According to PBE+D3(BJ), GeSn2Zn3O6 [Pmm2, No. 25] (P = 6 GPa) has a cell length a of 3.219 Å, a cell length b of 11.12 Å, a lattice constant c of 4.407 Å, a density ρ of 6.340 g cm⁻³ and a mean NN distance of 1.993 Å.
At the PBE level, Sn2Si2Ge3C [Cm, No. 8] shows a cell length a of 14.81 Å, a cell length b of 3.881 Å, a lattice constant c of 6.950 Å, a density ρ of 4.918 g cm⁻³, a mean NN distance of 2.293 Å and a lattice parameter β (conventional cell) of 117.7 deg.
Measurements on unstrained CdS (P63mc) find a = 5.83 Å. Measurements on unstrained CdS (hexagonal, P63mc) find a density of 4.82 g/cm³ (298 K). At the PBE level, wurtzite cadmium sulphide ((0001)-plane biaxial strain: -0.8%) shows a cell length a of 4.167 Å, a lattice constant c of 6.883 Å, a density ρ of 4.636 g cm⁻³, a mean NN distance of 2.559 Å, a shortest S–neighbor distance in the first coordination shell of 2.559 Å and a maximum first-shell bond length around sulfur of 2.569 Å.
According to LDA, FePtNi2 [Pmmm, No. 47] ((001)-plane biaxial strain: +1.2%) has a cell length a of 2.613 Å, a cell length b of 3.515 Å, a lattice constant c of 5.118 Å, a density ρ of 13.01 g cm⁻³, a mean NN distance of 2.463 Å and a shortest Pt–neighbor distance in the first coordination shell of 2.559 Å.
At the PBE+U level, Pb2CdV2O8 [P2_1/m, No. 11] shows a cell length a of 7.490 Å, a cell length b of 6.800 Å, a lattice constant c of 9.301 Å and a lattice parameter β (conventional cell) of 113.1 deg.
In the lab, ZnTe (F-43m) shows a density of 5.636 g/cm³ (300 K). According to PBEsol, zinc telluride [P6_3mc, No. 186] has a cell length a of 4.278 Å, a lattice constant c of 27.99 Å, a density ρ of 5.777 g cm⁻³, a mean NN distance of 2.620 Å, a shortest Te–neighbor distance in the first coordination shell of 2.618 Å and a maximum first-shell bond length around tellurium of 2.630 Å.
Measurements on Sc2BC2 (I4/mmm) find a = 3.326, c = 10.674 Å (diffraction). At the PBE level, Sc2BC2 [I4/mmm, No. 139] shows a cell length a of 3.340 Å, a lattice constant c of 10.69 Å, a density ρ of 3.475 g cm⁻³ and a mean NN distance of 1.783 Å.
At the PBEsol level, Ta2Nb5N7 [C2/m] shows a cell length a of 10.24 Å, a cell length b of 3.074 Å, a lattice constant c of 9.414 Å, a density ρ of 10.43 g cm⁻³, a mean NN distance of 2.165 Å and a lattice parameter β (conventional cell) of 96.32 deg.